First-principles data

With LDA+U, we obtain for rhombohedral MnZrO3 [R3c, #161] (remark: not the ground state) a highest spin moment of any atom of 4.473 μB. With revTPSS, we obtain for a substitutional C impurity at the N site (site 2 of 4) in alpha-silicon nitride (1 in 16) a highest spin moment of any atom of 0.359 μB. Calculations on a thin (110)-oriented layer of CuZnO2 (about 8 Å thick ({110} on the underlying tetragonal axes), with Ge for the outermost Cu) with DFT (r2SCAN) yield a highest spin moment of any atom of 0.620 μB. Calculations on cubic Sr2MgReO6 [Fm-3m, #225] with DFT (PBE) yield a highest spin moment of any atom of 0.410 μB. Calculations on monoclinic NiPtPdAu [Cm, #8] with revPBE yield a highest spin moment of any atom of 0.804 μB. Calculations on Mg2Mn3O8 [C2/m] with TPSS yield a highest spin moment of any atom of 2.760 μB. With DFT (PBEsol), we obtain for cubic nickel orthotitanate [Fd-3m, #227] a highest spin moment of any atom of 1.497 μB. Calculations on rhombohedral TiVO3 [R3c, #161] with DFT (PBEsol) (remark: not the ground state; doubtful: the moment doesn't fit the electron count, so bands are partly filled on this k-mesh) yield a highest spin moment of any atom of 1.010 μB. Calculations on a sheet of MnBi2Se2Te2 [R3m] (2 layers) with rev-vdW-DF2 yield a highest spin moment of any atom of 4.197 μB. Measurements on Ni2SiO4 (Pnma) find an ordered moment of 2.08 μB (for Ni, 2 K, neutron powder diffraction). Calculations on Ni2SiO4 [Fd-3m] with DFT (r2SCAN) (remark: doubtful) yield a highest spin moment of any atom of 1.661 μB. Calculations on rhombohedral NiO8Cl2 [R-3, #148] with LDA+U yield a highest spin moment of any atom of 1.705 μB. Calculations on triclinic CuSnF6 [P-1, #2] with DFT (r2SCAN) yield a highest spin moment of any atom of 0.805 μB. In experiments on MnS (α, Fm-3m), the ordered moment is 5 μB (for Mn, low temperature, neutron diffraction). Calculations on rhombohedral manganese(II) sulfide [R-3m, #166] with DFT (PBEsol) yield a highest spin moment of any atom of 3.974 μB. With rev-vdW-DF2, we obtain for a sheet of CrSiTe3 [R-3] (1 layer) a highest spin moment of any atom of 3.024 μB. Calculations on a substitutional Ti impurity at the In site in rhombohedral NaInSe2 [R-3m, #166] (14.3% Ti) with DFT (r2SCAN) yield a highest spin moment of any atom of 0.759 μB. Calculations on the (0001) surface plane of ilmenite-type cobalt(II) titanate (9.3 Å film) with DFT (PBE) yield a highest spin moment of any atom of 2.486 μB.